{"compound": "NiAu2GeO4", "space_group": "P2/c", "method": "r2SCAN+U", "V/N [Å^3/atom]": 11.9}
{"compound": "gamma′-Fe4N", "method": "r²SCAN", "compression modulus [GPa]": 203, "experimental value": "bulk modulus = 144.4 GPa (cubic, powder, 300 K, synchrotron XRD in diamond anvil cell)"}
{"compound": "orthorhombic MgSiN2", "space_group": "Pna21", "method": "AMSET without the carriers' screening of phonons (r2SCAN's bands fitted to HSE06's, with spin-orbit coupling)", "Fröhlich scattering fraction for holes in the impurity-free crystal at 600 K [%]": 79, "AMSET peak σS² along the most favorable axis divided by σS² along the least favorable axis at equal p-type doping and 600 K": 3.7, "AMSET best-axis power factor S²σ at optimal hole doping at 600 K [μW/(cm K²)]": 11.4, "hole conductivity σ_p from AMSET (10¹⁹ holes/cm³, 600 K) [S/cm]": 6, "μ_h (p = 10¹⁹ cm⁻³, 600 K, AMSET) [cm²/Vs]": 4}
{"compound": "K2Zn3SiAs4", "space_group": "C222", "method": "HSE06", "minimum direct CB1–CB2 splitting near the CBM (HSE06, up to 5 eV) [eV]": 0.95}
{"compound": "Pd4Au", "space_group": "Immm", "method": "r²SCAN", "ΔH_f [eV/atom]": -0.03}
{"compound": "Ca3AgHf3F20", "space_group": "P63/m", "method": "r²SCAN", "remark": "without LO-TO splitting", "highest phonon wavenumber at q = 0 (without LO–TO splitting) [1/cm]": 629}
{"compound": "PtVO3", "space_group": "P-1", "system": "temperature: 300, mass of: Pt, mass: 58.7", "method": "Boltzmann equation in r2SCAN+U, with Pt's mass set to 58.7", "remark": "without scattering by spins", "κ_ph along b (300 K, Peierls–Boltzmann equation, r²SCAN+U, mass substitution on one element) [W/(m·K)]": 5.12, "κ_L along c at 300 K (r2SCAN+U BTE, modified mass for one element) [W/(m·K)]": 7.97}
{"compound": "Ag2MnSiS4", "space_group": "I-4", "method": "HSE06", "calculated band gap E_g [eV]": 2.90}
{"compound": "CdZnSi2P4", "space_group": "I-4", "method": "HSE06", "magnetic moment [μB per atom]": 0.00}
{"compound": "Zn3SeS2", "space_group": "Cc", "method": "r²SCAN", "calculated band gap E_g [eV]": 2.37}
{"compound": "YPdAl4Ge2", "space_group": "R-3m", "method": "r²SCAN", "magnetic moment [μB per atom]": 0.00}
{"compound": "SrV4O10", "space_group": "P-1", "method": "Boltzmann equation in the hybrid HSE06", "HSE06 BTE fraction of phonon thermal conductivity arising from intermode tunneling at 300 K [%]": 19.80, "HSE06-BTE average phonon linewidth normalized by frequency at 300 K [%]": 2.29}
{"compound": "Y5AuTe4", "space_group": "I4/m", "method": "Boltzmann equation in r2SCAN", "relative coherence contribution to the lattice thermal conductivity at 300 K (BTE, r2SCAN) [%]": 3.17, "mean ratio of phonon line width to phonon frequency at 300 K (DFT-BTE, r2SCAN) [%]": 0.99}
{"compound": "(1 0 1) ScTi2Al5 surface", "space_group": "I4/mmm", "method": "r²SCAN", "surface energy σ [J/m2]": 1.71}
{"compound": "(1 1 2) MoNi5Cu2 surface", "space_group": "I4/mmm", "system": "non-spin-polarized", "method": "r²SCAN", "surface energy σ [J/m2]": 2.42}
{"compound": "Pr2Ni3Ge5", "space_group": "Ibam", "system": "(021) surface, no spin", "method": "r²SCAN", "electron work function [eV]": 4.01}